HSE06 run on Al2GaN3 (space group I-4m2), uniaxial strain ∥ [100]: +2.4%, transverse dimensions constant finished: calculated minimum direct band gap = 4.296 eV [observed: Al2GaN3 (alloy, P63mc): band gap = 4.87 eV (film, optical transmittance and reflectance)]
B3PW91 run on CaMgO2 (space group Pmmn), fixed MgCdO2 cell finished: calculated minimum direct band gap = 6.385 eV